Computed values

r2SCAN run on Mo6Cr7 (R-3m, #166) finished: G = 77.5 GPa, Young's modulus (Y) = 212 GPa, Poisson ratio (ν) = 0.37, crystallographic density D_x = 8.91 g/cm3, hydrostatic bulk modulus = 272 GPa, universal anisotropy = 0.51
r2SCAN run on Sc3IrPd2 (P4/mmm, #123) finished: G = 45.6 GPa, Young's modulus (Y) = 123 GPa, Poisson ratio (ν) = 0.35, crystallographic density D_x = 8.59 g/cm3, hydrostatic bulk modulus = 137 GPa, universal anisotropy = 0.30
r2SCAN run on V6AuGe (Pm-3, #200) finished: G = 84.5 GPa, Young's modulus (Y) = 213 GPa, Poisson ratio (ν) = 0.26, crystallographic density D_x = 8.43 g/cm3, hydrostatic bulk modulus = 147 GPa, universal anisotropy = 0.10
r2SCAN run on K2PbBe2F8 (R-3m, #166) finished: G = 22.2 GPa, Young's modulus (Y) = 58.0 GPa, Poisson ratio (ν) = 0.31, crystallographic density D_x = 4.39 g/cm3, hydrostatic bulk modulus = 49.6 GPa, universal anisotropy = 0.24 [experimental value: density = 4.29 g/cm³ (palmierite type, X-ray diffraction)]
r2SCAN run on Ni3CuZn4 (I4/mmm, #139) finished: G = 65.1 GPa, Young's modulus (Y) = 172 GPa, Poisson ratio (ν) = 0.32, crystallographic density D_x = 8.84 g/cm3, hydrostatic bulk modulus = 160 GPa, universal anisotropy = 1.8
r2SCAN run on Cr2MnGeN (I4/mcm) finished: G = 69.3 GPa, Young's modulus (Y) = 174 GPa, Poisson ratio (ν) = 0.26, crystallographic density D_x = 6.81 g/cm3, hydrostatic bulk modulus = 119 GPa, universal anisotropy = 0.94
r2SCAN run on Sr2Zn3 (Immm, #71) finished: G = 16.1 GPa, Young's modulus (Y) = 41.4 GPa, Poisson ratio (ν) = 0.29, crystallographic density D_x = 4.69 g/cm3, hydrostatic bulk modulus = 30.6 GPa, universal anisotropy = 3.0
r2SCAN run on B1 ScN finished: G = 169 GPa, Young's modulus (Y) = 401 GPa, Poisson ratio (ν) = 0.19, crystallographic density D_x = 4.30 g/cm3, hydrostatic bulk modulus = 213 GPa, universal anisotropy = 0.03 [experimental value: density = 4.21 g/cm³ (cubic, theoretical (fully dense) density), bulk modulus = 221 GPa (powder, synchrotron XRD in a diamond anvil cell to 53.9 GPa)]
r2SCAN run on CuGeAs2 (I-42d, #122) finished: G = 19.7 GPa, Young's modulus (Y) = 54.5 GPa, Poisson ratio (ν) = 0.38, crystallographic density D_x = 5.59 g/cm3, hydrostatic bulk modulus = 76.3 GPa, universal anisotropy = 1.7
r2SCAN run on Ni2VSe4 (C2/m, #12) finished: G = 44.8 GPa, Young's modulus (Y) = 112 GPa, Poisson ratio (ν) = 0.25, crystallographic density D_x = 6.39 g/cm3, hydrostatic bulk modulus = 74.5 GPa, universal anisotropy = 0.09
r2SCAN run on BaIrSn2Ge (I4mm) finished: G = 37.2 GPa, Young's modulus (Y) = 95.3 GPa, Poisson ratio (ν) = 0.28, crystallographic density D_x = 8.53 g/cm3, hydrostatic bulk modulus = 72.5 GPa, universal anisotropy = 0.03
r2SCAN run on Au5In (R32, #155) finished: G = 18.3 GPa, Young's modulus (Y) = 52.6 GPa, Poisson ratio (ν) = 0.44, crystallographic density D_x = 16.8 g/cm3, hydrostatic bulk modulus = 137 GPa, universal anisotropy = 0.27
r2SCAN+U run on Fe2HfSnO6 (P1, #1) finished: G = 77.7 GPa, Young's modulus (Y) = 205 GPa, Poisson ratio (ν) = 0.32, crystallographic density D_x = 7.20 g/cm3, hydrostatic bulk modulus = 185 GPa, universal anisotropy = 0.14
r2SCAN run on LaFeNiP2 (I-4m2, #119) finished: G = 55.5 GPa, Young's modulus (Y) = 142 GPa, Poisson ratio (ν) = 0.28, crystallographic density D_x = 6.35 g/cm3, hydrostatic bulk modulus = 104 GPa, universal anisotropy = 0.77
r2SCAN run on EuPdIn4 (Cmcm, #63) finished: G = 28.8 GPa, Young's modulus (Y) = 74.6 GPa, Poisson ratio (ν) = 0.30, crystallographic density D_x = 8.30 g/cm3, hydrostatic bulk modulus = 60.5 GPa, universal anisotropy = 0.67
r2SCAN run on Mg4NiZn (I4/mcm, #140) finished: G = 21.3 GPa, Young's modulus (Y) = 56.8 GPa, Poisson ratio (ν) = 0.33, crystallographic density D_x = 3.33 g/cm3, hydrostatic bulk modulus = 55.9 GPa, universal anisotropy = 4.2
r2SCAN run on Y2Ag2Zn (P4/mbm, #127) finished: G = 13.3 GPa, Young's modulus (Y) = 37.5 GPa, Poisson ratio (ν) = 0.41, crystallographic density D_x = 6.66 g/cm3, hydrostatic bulk modulus = 69.7 GPa, universal anisotropy = 0.40
r2SCAN+rVV10 run on C15H9BF2O3 (P-1, #2) finished: G = 5.8 GPa, Young's modulus (Y) = 15.1 GPa, Poisson ratio (ν) = 0.31, crystallographic density D_x = 1.63 g/cm3, hydrostatic bulk modulus = 12.2 GPa, universal anisotropy = 6.9
r2SCAN run on YMn2Si2C (P4/mmm, #123) finished: G = 95.2 GPa, Young's modulus (Y) = 228 GPa, Poisson ratio (ν) = 0.19, crystallographic density D_x = 5.37 g/cm3, hydrostatic bulk modulus = 124 GPa, universal anisotropy = 0.09
r2SCAN run on Cu2CdGeSeS3 (Cm, #8) finished: G = 28.4 GPa, Young's modulus (Y) = 75.5 GPa, Poisson ratio (ν) = 0.33, crystallographic density D_x = 4.92 g/cm3, hydrostatic bulk modulus = 73.5 GPa, universal anisotropy = 0.91
r2SCAN run on Ga2(SeO4)3 (R-3, #148) finished: G = 33.9 GPa, Young's modulus (Y) = 85.1 GPa, Poisson ratio (ν) = 0.26, crystallographic density D_x = 4.08 g/cm3, hydrostatic bulk modulus = 58.1 GPa, universal anisotropy = 0.19 [experimental value: density = 4.1 g/cm³ (rhombohedral, powder)]
r2SCAN run on Sr2TiGeO6 (Fm-3m, #225) finished: G = 127 GPa, Young's modulus (Y) = 312 GPa, Poisson ratio (ν) = 0.23, crystallographic density D_x = 5.69 g/cm3, hydrostatic bulk modulus = 194 GPa, universal anisotropy = 0.08
r2SCAN+rVV10 run on BaGeS3 (P21/c, #14) finished: G = 16.3 GPa, Young's modulus (Y) = 41.8 GPa, Poisson ratio (ν) = 0.28, crystallographic density D_x = 3.87 g/cm3, hydrostatic bulk modulus = 31.0 GPa, universal anisotropy = 0.81 [experimental value: BaGeS3 (orthorhombic): density = 3.8 g/cm³]
r2SCAN+U run on SrFe3(P2O7)2 (P21/c, #14) finished: G = 48.7 GPa, Young's modulus (Y) = 125 GPa, Poisson ratio (ν) = 0.28, crystallographic density D_x = 3.83 g/cm3, hydrostatic bulk modulus = 94.3 GPa, universal anisotropy = 0.15
r2SCAN run on K2Pb(SO4)2 (R-3m) finished: G = 22.7 GPa, Young's modulus (Y) = 58.7 GPa, Poisson ratio (ν) = 0.30, crystallographic density D_x = 4.37 g/cm3, hydrostatic bulk modulus = 47.7 GPa, universal anisotropy = 0.32 [experimental value: density = 4.33 g/cm³ (palmierite, specific gravity)]
r2SCAN run on Sn2B2O5 (P1) finished: G = 32.5 GPa, Young's modulus (Y) = 80.3 GPa, Poisson ratio (ν) = 0.24, crystallographic density D_x = 4.81 g/cm3, hydrostatic bulk modulus = 47.5 GPa, universal anisotropy = 2.2
r2SCAN run on GdIrSi (Pnma, #62) finished: G = 67.3 GPa, Young's modulus (Y) = 174 GPa, Poisson ratio (ν) = 0.29, crystallographic density D_x = 11.5 g/cm3, hydrostatic bulk modulus = 139 GPa, universal anisotropy = 1.3
r2SCAN run on Cu5MgO8 (F-43m, #216) finished: G = 65.8 GPa, Young's modulus (Y) = 176 GPa, Poisson ratio (ν) = 0.34, crystallographic density D_x = 5.55 g/cm3, hydrostatic bulk modulus = 180 GPa, universal anisotropy = 0.25
r2SCAN run on Sr2PdPtZn (Imm2, #44) finished: G = 28.0 GPa, Young's modulus (Y) = 73.2 GPa, Poisson ratio (ν) = 0.31, crystallographic density D_x = 7.61 g/cm3, hydrostatic bulk modulus = 62.3 GPa, universal anisotropy = 0.29
r2SCAN run on Sr6NbO8 (Fm-3m, #225) finished: G = 57.1 GPa, Young's modulus (Y) = 142 GPa, Poisson ratio (ν) = 0.25, crystallographic density D_x = 4.81 g/cm3, hydrostatic bulk modulus = 94.1 GPa, universal anisotropy = 0.05
r2SCAN run on Ti3WAl2 (P4/mmm, #123) finished: G = 69.2 GPa, Young's modulus (Y) = 178 GPa, Poisson ratio (ν) = 0.29, crystallographic density D_x = 6.56 g/cm3, hydrostatic bulk modulus = 140 GPa, universal anisotropy = 0.63
r2SCAN run on MoNiRh2 (Pmmn) finished: G = 109 GPa, Young's modulus (Y) = 290 GPa, Poisson ratio (ν) = 0.33, crystallographic density D_x = 11.3 g/cm3, hydrostatic bulk modulus = 278 GPa, universal anisotropy = 0.19